{"formula": "layered LiCoO2", "sg": "R-3m", "case": "+3.6% uniaxial strain along [1-100]", "xc": "PBEsol+U", "volume per atom [Å³ per atom]": 8, "observed": "unstrained LiCoO2 (R-3m): volume 8.06 Å³/atom (diffraction)"}
{"formula": "AlInGa2O4F4", "sg": "Amm2", "xc": "vdW-DF2", "conduction-band effective mass [m_0]": 0.29}
{"formula": "Ga6PAs3Sb2", "sg": "P3m1", "xc": "PET-OMat-S (machine-learned potential)", "isotropic average of the lattice thermal conductivity tensor at 300 K [W/(m·K)]": 12.50, "300 K lattice thermal conductivity (LTC) transverse to the c axis [W/(m·K)]": 14.22, "lattice thermal conductivity parallel to c (300 K) [W/(m·K)]": 9.072, "κ_l,avg (300 K, no isotope scattering) [W/(m·K)]": 12.72}
{"formula": "Bi4Se2S", "sg": "R-3m", "case": "at 3 GPa", "xc": "HSE06+D3(BJ)", "remark": "without LO-TO splitting", "top zone-centre optical mode [1/cm]": 235}
{"formula": "NbZn2Ga", "sg": "P4/mmm", "xc": "PET-OMat-S (machine-learned potential)", "formation energy from the elements [eV per atom]": -0.3}
{"formula": "CrMn2Ga", "sg": "Fm-3m", "case": "+2.4% biaxial strain in the (001) plane", "xc": "LDA", "net spin moment [μB/atom]": 0.9}
{"formula": "CaZnSi2N4", "sg": "I-4", "xc": "vdW-DF", "remark": "doubtful: it includes the strain energy of another functional's geometry", "formation energy from the elements [eV per atom]": -1.1}
{"formula": "Zr3N2O3", "sg": "Cmcm", "xc": "PBEsol", "lowest zone-center optical phonon frequency (negative if imaginary) [1/cm]": 112.0, "isotropic average of the lattice thermal conductivity tensor at 300 K [W/(m·K)]": 14.55, "κ_l,avg (300 K, no isotope scattering) [W/(m·K)]": 14.70}
{"formula": "Pd7Tl", "sg": "I4/mmm", "xc": "r2SCAN", "ρ_calc [g/cm³]": 12.55, "avg. NN distance r_NN [Å]": 2.782, "lattice constant a [Å]": 3.968, "cell length c [Å]": 15.96, "avg. NN distance at the Tl site (12 neighbors) [Å]": 2.836}
{"formula": "Bi2O2S", "sg": "Pnnm", "case": "at 12 GPa", "xc": "r2SCAN", "lattice constant a [Å]": 3.728, "b [Å]": 11.51, "cell length c [Å]": 3.728, "ρ_calc [g/cm³]": 10.01, "avg. NN distance r_NN [Å]": 2.423, "shortest S–X distance (X in the first shell) [Å]": 3.087, "observed": "Bi2O2S (Pnnm): a = 3.874 Å (X-ray diffraction, on the paper's own axes)"}
{"formula": "ScRhSi", "sg": "P-62m", "xc": "LDA", "remark": "doubtful: it includes the strain energy of another functional's geometry", "formation energy from the elements [eV per atom]": -1.1}
{"formula": "V4GeSiN2", "sg": "P-6m2", "xc": "PBEsol", "density of electronic states g(E) within roughly 0.2 eV on either side of the Fermi level [states/eV per atom]": 0.848, "G_Hill [GPa]": 100.6, "Young's modulus (Voigt–Reuss–Hill average) [GPa]": 261.0, "stiffness matrix element C11 [GPa]": 311.0, "stiffness matrix element C12 [GPa]": 149.8, "stiffness matrix element C13 [GPa]": 169.5}